Pb₆SeSTe₄ (Cmmm, no. 65) by MACE-MPA-0 (machine-learned potential) => volume per atom 33.3 Å3/atom
GeSi₂N₄ (Pm, no. 6) by GFN1-xTB (tight binding) => volume per atom 11.8 Å3/atom
silver subfluoride (Ag₂F) (P-3m1, no. 164) by DFT-r2SCAN => volume per atom 14.8 Å3/atom [lab value: volume 14.56 Å³/atom (diffraction)]
Si₂GeC (P-4m2, no. 115) by DFT-PBE => volume per atom 15.4 Å3/atom
CoNi₃Pd₄ (R-3m, no. 166) by SevenNet-0 (machine-learned potential) => volume per atom 13.4 Å3/atom
Ga₄As₃P (P-43m, no. 215) by MACE-MPA-0 (machine-learned potential) => volume per atom 22.9 Å3/atom
AgW (Pm-3m, no. 221) by vdW-DF-cx => volume per atom 16.2 Å3/atom
Ni₂GeSi (Pmn2₁, no. 31) by DFT-PBE => volume per atom 13.0 Å3/atom
Al₄As₃P (P-43m, no. 215) by PBE+D3(BJ) => volume per atom 22.2 Å3/atom
FePtPd₂Ni₂ (C2, no. 5) by DFT-PBEsol => volume per atom 13.0 Å3/atom
Al2InGa9N12 (P31m) by DFT-PBEsol => volume per atom 11.5 Å3/atom
C14 ZrMn₂ (P6₃/mmc, no. 194) by DFT-PBEsol => volume per atom 13.8 Å3/atom
Ni₃Te₂ (P2₁/m, no. 11) by DFT-PBEsol => volume per atom 16.7 Å3/atom [lab value: volume 17.41 Å³/atom (diffraction)]
Pt₂GeSi (Pmn2₁, no. 31) by PET-OMAD-S (machine-learned potential) => volume per atom 15.5 Å3/atom
HfTi₂SnO₈ (P3m1, no. 156) by DFT-PBEsol => volume per atom 26.8 Å3/atom
HfCoNiSi₂ (I-4m2, no. 119) by MACE-MPA-0 (machine-learned potential) => volume per atom 13.6 Å3/atom
Mg2HgZn2Te5 (R3m) by PET-OMat-S (machine-learned potential) => volume per atom 33.0 Å3/atom
Zn₅S₂Te₃ (R3m, no. 160) by DFT-PBEsol => volume per atom 24.3 Å3/atom
FeSi-type RuGe by rev-vdW-DF2 => volume per atom 14.8 Å3/atom
MgInAl₁₀ (C2/m, no. 12) by DFT-PBE => volume per atom 17.8 Å3/atom
Ta₄V (Fmmm, no. 69) by MACE-MPA-0 (machine-learned potential) => volume per atom 17.4 Å3/atom
GdYGe₂ (Amm2, no. 38) by DFT-r2SCAN => volume per atom 23.1 Å3/atom
K₃AgCr₂O₈ (P-3m1, no. 164) by vdW-DF-cx => volume per atom 15.9 Å3/atom
orthorhombic perovskite SrZrO₃ (Pnma, no. 62) by DFT-PBE => volume per atom 14.2 Å3/atom [lab value: volume 13.79 Å³/atom (diffraction)]